Computed values

Within GGA-PBEsol, orthorhombic CuPd$_5$P$_2$As$_2$ (Fmm2, No. 42) is found to have a lattice parameter along the a axis of 7.683 angstrom, a b of 8.243 angstrom, a c-axis length of 10.99 angstrom, a crystallographic density D$_x$ of 7.702 g/cc, a mean nearest-neighbour (NN) spacing of 2.370 angstrom and a shortest Cu–neighbor distance in the first coordination shell of 2.365 angstrom. monoclinic TaSbO$_5$ (Pm, No. 6) (pressurized to 6 GPa) was studied in GGA-PBE, where its V/N equals 13.6 Å³ per atom. tetragonal Al$_2$Cu (I4/mmm, No. 139) was studied in GGA-PBEsol, where its density of states within about 0.2 eV of the Fermi energy equals 0.364 states/eV per atom. Ta₂NbMoP₄ (P3m1) (+4.5% biaxial strain in the (0001) plane) was studied in r²SCAN, where its V/N equals 16.4 Å³ per atom. Within PET-OMat-S (machine-learned potential), Nb5N6 (P63/mcm) is found to have a V/N of 11.4 Å³ per atom. In the lab, it shows a volume of 11.02 Å³/atom (diffraction). Within PET-OMAD-S (machine-learned potential), cubic zinc tin nitride (F-43m, No. 216) is found to have a G$_{VRH}$ of 59.68 GPa, an E$_{Hill}$ of 156.0 GPa, a highest Gamma-point phonon wavenumber of the calculated cell of 613.1 cm-1 and an energy difference ΔE with respect to the R3m ordered configuration of 7.713 meV atom⁻¹. Within mBJ, orthorhombic ordered SnHf$_{0.5}$Ti$_{0.5}$O$_3$ (Amm2, No. 38) (in the Pb$_2$HfTiO$_6$ lattice) is found to have a hole effective mass (harmonic mean over directions) of 0.620 mₑ. monoclinic PbSn$_3$O$_4$ (Cm, No. 8) (pressurized to 0.5 GPa) was studied in GLLB-SC, where its effective mass of electrons equals 0.33 mₑ.